DFT results

compound, symmetry, case, method, average volume per atom [Å^3/atom], experimental value
lanthanum aluminate, "R3m, no. 160", -, r²SCAN, 14, LaAlO3 (Pm-3m): volume 11.08 Å³/atom (diffraction)
MnFe4Co2Ni3, "P4mm, no. 99", -, PBE, 11, -
ordered W0.75Mo0.25O3, "Cm, no. 8", at 7.5 GPa, CHGNet 0.3.0 (machine-learned potential), 14, -
GdSmCo17, "R3m, no. 160", -, PBE+U, 13, -
Au7In3Sn2Bi3, "P3m1, no. 156", -1.5% biaxial strain in the (0001) plane, PET-MAD-S 1.6 (machine-learned potential), 24, -
MgZn3O4, P3m1, +0.8% biaxial strain in the (0001) plane, PBEsol+D3, 12, -
Ru4BiP, "P4mm, no. 99", -, PET-OMat-S (machine-learned potential), 16, -
orthorhombic nickel germanide, -, -, PBE, 14, volume 13.40 Å³/atom (diffraction)
KBiHf2O6, Pmm2, -1.5% uniaxial strain along [100], PBEsol, 14, -
ordered Hf0.25Zr0.75Si, "Pm, no. 6", -, vdW-DF-cx, 17, -
orthorhombic lanthanum scandate, -, -, PBE, 14, volume 13.31 Å³/atom (diffraction)
HfWSi4, C2/m, -, PBE, 15, -
Sn3ZnO4, "Pmm2, no. 25", +3% biaxial strain in the (001) plane, PBE+D3(BJ), 18, -
Cu, Fm-3m, at 6 GPa, PBEsol, 11, Cu (Fm-3m) at ambient pressure: volume 11.81 Å³/atom (diffraction)
hexagonal pentatitanium trisilicide, -, -, PET-OMat-S (machine-learned potential), 15, volume 15.57 Å³/atom (diffraction)
ordered Sn0.25Ge0.25Si0.5O2, "Pm, no. 6", -, MACE-MPA-0 (machine-learned potential), 10, -